First-principles data

## NbMoW10 [#2]
r2SCAN results
lowest q = 0 optical phonon frequency ν_opt (minus sign if imaginary): 135.4 cm^-1

## ZrNb5C6 [#123]
PBEsol results
formation energy per atom: -0.7 eV/atom

## Mg2AlNbO6 [#225]
PBEsol results
theoretical VBM–CBM gap: 1.7 eV

## Sc6O [P-31m], -3% uniaxial strain along [0001]
PBEsol results
volume: 20 Å^3/atom

## BeCd2ZnTe4 [R3m], +3% biaxial strain in the (0001) plane
PET-OMAD-S (machine-learned potential) results
lowest q = 0 optical phonon frequency ν_opt (minus sign if imaginary): 28.00 cm^-1

## CdZn3Se4 [R3m], -1.2% biaxial strain in the (11-20) plane
r²SCAN+D3(BJ) results
theoretical VBM–CBM gap: 1.4 eV
experiment: CdZn3Se4 (alloy, F-43m): band gap = 2.46 eV (film, 15 K, photoluminescence)

## hexagonal delafossite YCuO2
HSE06 results
median energy of optical excitations: 9.008 eV

## TiMo2Al9 [#69]
vdW-DF2 results
mean density of states in a window of roughly ±0.4 eV centred on EF: 0.406 states/eV per atom

## Sr2Pb4Te5S [#12]
optB88-vdW results
me*: 0.20 mₑ

## In5Al2As7 [#160]
HSE06 results
theoretical VBM–CBM gap: 0.9 eV

## SrTaNO2 [#108]
HSE06 results
C33: 170.4 GPa
C44: 112.7 GPa
ω_max(Γ) of the simulation cell: 955.5 cm^-1
Poisson's ratio (Voigt–Reuss–Hill average): 0.207
longitudinal sound velocity vl (polycrystalline): 5.920 km/s
S-wave velocity of the polycrystalline material: 3.599 km/s

## CrIn4 [#229]
MACE-MPA-0 (machine-learned potential) results
formation energy per atom: 0.2 eV/atom

## CuAl5 [P2/m]
PBEsol results
bulk modulus B0: 92 GPa

## Ti3Sn [#123]
HSE06 results
volume: 18 Å^3/atom

## Cu2TlGaS4 [#82]
PBEsol results
lowest q = 0 optical phonon frequency ν_opt (minus sign if imaginary): 66.25 cm^-1

## MgZn4Se2Te3 [#160]
PBEsol results
remark: doubtful
average high-frequency dielectric constant: 7.948
directionally averaged long-wavelength refractive index: 2.819

## Cd2MnTe3 [#186]
HISS results
remark: not the ground state
volume: 34 Å^3/atom

## Ag2TiSe3 [Imm2]
TPSS results
remark: doubtful
me*: 1.22 mₑ

## La2InN [#194]
PBEsol results
bulk modulus B0: 60 GPa

## RbCdSbBr2Cl4 [#5]
PET-OMat-S+D3(BJ) (machine-learned potential) results
modulus of rigidity (Hill average): 4.55 GPa
isotropic Young's modulus in the Voigt–Reuss–Hill (VRH) scheme: 12.39 GPa
ω_max(Γ) of the simulation cell: 232.9 cm^-1
excess enthalpy over a mechanical mixture of P312 RbCdSbCl6 and P312 RbCdSbBr6: -1.668 meV per atom
Poisson's ratio (Voigt–Reuss–Hill average): 0.362
longitudinal sound velocity vl (polycrystalline): 2.476 km/s

## Ni2Ag2Zn [#139]
HSE06 results
C33: 147.8 GPa
C44: 70.17 GPa
Poisson's ratio (Voigt–Reuss–Hill average): 0.327
longitudinal sound velocity vl (polycrystalline): 4.413 km/s
S-wave velocity of the polycrystalline material: 2.239 km/s
θD^el: 311.2 K

## Ti4TaV3Mn2 [#38], +1% uniaxial strain along [100]
PET-OMAD-S (machine-learned potential) results
volume: 14 Å^3/atom

## CaCdAl4 [F-43m]
r2SCAN results
remark: doubtful: two programs disagree under PBEsol
bulk resistivity at room temperature: 24 μΩ-cm

## CsMg3ZnPAs2 [#25]
HSE06 results
theoretical minimum direct band gap: 1.790 eV